Calculated properties

Crystal & Space group & Case & Method & Remark & Result & measured \\
\hline
Sr$_2$TiSnO$_6$ & Fm$\bar{3}$m, #225 & - & DFT-r2SCAN & - & density ρ 5.719 g/cc; mean distance to the closest neighbouring atom 2.134 angstrom; lattice constant a 7.982 angstrom; average distance from the Ti site to its 6 nearest neighbors 1.952 angstrom & - \\
MnCoO$_2$ & I4$_1$/amd, #141 & - & DFT-PBE & - & density ρ 6.056 g/cc; mean distance to the closest neighbouring atom 2.095 angstrom; lattice constant a 4.352 angstrom; lattice parameter c 8.448 angstrom; average distance from the Co site to its 6 nearest neighbors 2.166 angstrom & - \\
AuPd3 & Pm-3m & on the lattice of AuAg3 & revPBE & - & calculated energy gap 0.00 eV & - \\
Sn$_7$ZnSe$_8$ & Cm, #8 & - & rev-vdW-DF2 & - & density ρ 5.895 g/cc; mean distance to the closest neighbouring atom 2.729 angstrom; lattice constant a 6.040 angstrom; lattice parameter b 5.965 angstrom; lattice parameter c 23.90 angstrom; cell angle beta (conventional cell) 90.32 degrees & - \\
HfLi & P$\bar{6}$m2, #187 & - & DFT-PBE & - & density ρ 7.425 g/cc; mean distance to the closest neighbouring atom 2.963 angstrom; lattice constant a 2.963 angstrom; lattice parameter c 5.454 angstrom; average distance from the Li site to its 12 nearest neighbors 3.091 angstrom & - \\
HgGeSe$_2$ & Pmn2$_1$, #31 & (001)-plane biaxial strain: +2.4% & DFT-PBE & doubtful: it relaxed to a cell whose proportions differ from the given one's by over 8% & strain-induced change in total energy 2.679 meV/atom; direction-averaged in-plane stress σ$_{ip}$ (positive for tension) 0.749 GPa & - \\
K$_3$LiCr$_2$O$_8$ & P$\bar{3}$m1, #164 & - & SevenNet-0 (machine-learned potential) & - & shear modulus (VRH average) 8.80 GPa; Young's modulus (Voigt–Reuss–Hill average) 24.19 GPa; C$_{11}$ 47.02 GPa; C$_{12}$ 32.41 GPa; C$_{13}$ 15.80 GPa; C$_{33}$ 67.80 GPa & - \\
Li$_3$AlGa$_2$S$_3$Se$_3$ & Cm, #8 & - & rVV10 & - & calculated energy gap 0.60 eV & - \\
Cs$_2$SiCl$_2$F$_4$ & I4/mmm, #139 & (110)-plane biaxial strain: +0.5% & vdW-DF-C09 & - & calculated energy gap 5.43 eV & - \\
Na$_3$AgO & Pm$\bar{3}$m, #221 & (001)-plane biaxial strain: -0.8% & DFT-PBEsol & - & strain-induced change in total energy 0.642 meV/atom; direction-averaged in-plane stress σ$_{ip}$ (positive for tension) -0.572 GPa & - \\
HfSi$_7$C$_8$ & P3m1, #156 & - & DFT-HSE06 & - & calculated energy gap 1.66 eV & - \\
Li$_4$SiGeO$_6$ & Cm, #8 & under uniaxial strain of -1.2% in the [001] direction & rigid-ion Morse (force field) & - & volume 10.5 Å^3/atom & - \\
face-centered cubic platinum & - & (001)-plane biaxial strain: +1.6% & DFT-PBE & - & volume 15.7 Å^3/atom & unstrained Pt (Fm-3m): volume 15.08 Å³/atom (diffraction) \\
EuPd$_4$C$_4$ & P4$_2$/nmc, #137 & - & PBE+U & - & volume 12.9 Å^3/atom & - \\
CoNiGe$_2$ & Pmc2$_1$, #26 & (100)-plane biaxial strain: +2% & CHGNet 0.3.0 (machine-learned potential) & - & volume 13.5 Å^3/atom & - \\
CsCl-type LuIr & - & (001)-plane biaxial strain: -0.5% & DFT-r2SCAN & - & volume 18.6 Å^3/atom & unstrained LuIr (Pm-3m): volume 18.50 Å³/atom (diffraction) \\
BiSb$_3$Te$_6$ & R3m, #160 & (0001)-plane biaxial strain: -0.5% & SevenNet-0+D3(BJ) (machine-learned potential) & - & volume 31.8 Å^3/atom & - \\
InGaN$_2$ & P3m1, #156 & under uniaxial strain of +3% in the [11$\bar{2}$0] direction & DFT-PBE & - & strain-induced change in total energy 6.795 meV/atom; stress along the uniaxial loading direction (positive for tension) 5.214 GPa & - \\
SnPtS$_2$Se$_2$ & P3m1, #156 & - & rev-vdW-DF2 & - & formation energy per atom -0.41 eV/atom & - \\
NiRu & P4/mmm, #123 & - & MACE-MPA-0 (machine-learned potential) & without LO-TO splitting & ω$_{max}$(Γ) 169 cm-1 & - \\
Zn$_3$S$_2$Se & P3m1, #156 & (11$\bar{2}$0)-plane biaxial strain: +2.4% & DFT-PBE & - & calculated energy gap 1.12 eV & - \\
La$_2$TaSbO$_8$ & Cm, #8 & (010)-plane biaxial strain: +2% & PET-OMAD-S+D3(BJ) (machine-learned potential) & - & strain-induced change in total energy 6.512 meV/atom; direction-averaged in-plane stress σ$_{ip}$ (positive for tension) 3.724 GPa & - \\
Cd$_3$ZnSe$_4$ & P3m1, #156 & - & Stillinger-Weber (force field) & - & volume 26.3 Å^3/atom & - \\
CsCl-type CuZr & - & - & DFT-PBE & - & DOS near E$_F$ (about ±0.2 eV) 1.432 states/eV per atom; mean Fermi velocity ⟨v$_F$⟩ 2.812 10⁵ m/s; total-energy difference E − E_Cm 30.23 meV/atom & - \\
HfSi$_5$N$_8$ & Pm, #6 & (001) biaxial strain, ε$_∥$ = +3.6%, ε$_⊥$ = 0 & DFT-PBEsol & - & CBM effective mass 0.61 m_e & - \\
ZnAuAlO$_4$ & R3m, #160 & - & DFT-PBE & - & DOS near E$_F$ (about ±0.2 eV) 0.302 states/eV per atom & - \\
Cu$_2$GeO$_2$ & C2/c, #15 & - & DFT-r2SCAN & doubtful & hole conductivity effective mass (directional harmonic mean) 1.417 m_e & - \\
TiPt$_2$PdSi$_4$ & Pm, #6 & (001)-plane biaxial strain: -3% & DFT (LDA) & - & volume 14.3 Å^3/atom & - \\
Si$_2$CO$_6$ & C2, #5 & under uniaxial strain of +2.4% in the [010] direction & DFT (LDA) & - & volume 10.2 Å^3/atom & - \\
AuCu$_5$Sn$_6$ & P$\bar{3}$m1, #164 & P = 2 GPa & DFT-r2SCAN & - & volume 18.9 Å^3/atom & - \\
cuprite red copper oxide & - & (001)-plane biaxial strain: +4.5% & DFT-PBE & - & density ρ 5.895 g/cc; mean distance to the closest neighbouring atom 1.877 angstrom; minimum distance from Cu to its nearest neighbors 1.877 angstrom; maximum distance from Cu to its first-shell neighbors 1.877 angstrom; out-of-plane strain ε$_⊥$ for the (001) orientation -7.701 % & unstrained Cu2O (cubic, Pn-3m): density 6 g/cm³ \\
wurtzite mercury(II) telluride & - & (11$\bar{2}$0)-plane biaxial strain: -1.2% & BLYP & - & volume 39.9 Å^3/atom & unstrained HgTe (F-43m): volume 33.85 Å³/atom (diffraction) \\